Computed values

| Compound | Symmetry | Functional | Result | measured |
|---|---|---|---|---|
| Bi3ZnTi5 | P63/mcm | DFT-r2SCAN | electrons per atom (filled shells, Ti 3d) 3.1; band centre from the Fermi level (filled shells, Ti 3d) -1.56 eV; electrons per atom (filled shells, Zn 3d) 9.9; band centre from the Fermi level (filled shells, Zn 3d) -7.51 eV; electrons per atom (filled shells, Bi 6s) 1.6; band centre from the Fermi level (filled shells, Bi 6s) -12.05 eV | - |
| SnAu5 | R32 | DFT-r2SCAN | permittivity at 633 nm (ε1) -17; permittivity at 633 nm (ε2) 14 | - |
| Ga2MgBa2P4 | C2/m | DFT-r2SCAN | distance to the next valence band 0.84 eV | - |
| MgZr2Rh2 | P4/mbm | DFT-r2SCAN | reflectance (450 nm) 46 %; reflectance (550 nm) 52 %; reflectance (633 nm) 46 %; reflectance (650 nm) 46 % | - |
| MnNbSi | Pnma | DFT-r2SCAN | volume 14 Å³ per atom | MnNbSi (P-62m): volume 14.07 Å³/atom (diffraction) |
| CdPbI2Br2 | C2/m | r2SCAN+rVV10 | hole density of states mass 1.6 m_e; effective density of valence states at 300 K 5e+19 per cm³; distance to the next valence band 0.10 eV | - |
| Y2Ru2Si | C2/c | DFT-r2SCAN | resistivity times mean free path along worst axis 52.0 ×10⁻¹⁶ Ω m² | - |
| MnMg3O4 | Pmmm | r2SCAN+U | hole mass (along b) 1.9 m_e; hole mass (along a) 2.5 m_e; hole mass (along c) 3.4 m_e | - |
| Zr2YBa3O9 | P-3m1 | DFT-r2SCAN | energy of formation -3.4 eV per atom | - |
| ordered Ba0.5Sr1.5Zn | P4mm | DFT-r2SCAN | energy of formation -0.1 eV per atom | - |
| Al12NiY4 | Im-3m | DFT-r2SCAN | electrons per atom (filled shells, Y 4d) 2.6; band centre from the Fermi level (filled shells, Y 4d) -2.56 eV; electrons per atom (filled shells, Ni 3d) 8.9; band centre from the Fermi level (filled shells, Ni 3d) -2.65 eV; electrons per atom (filled shells, Al 3p) 2.1; band centre from the Fermi level (filled shells, Al 3p) -3.36 eV | - |
| GaRuVTa | F-43m | DFT-r2SCAN | states at Fermi level with spin-orbit coupling 0.11 per eV per atom | - |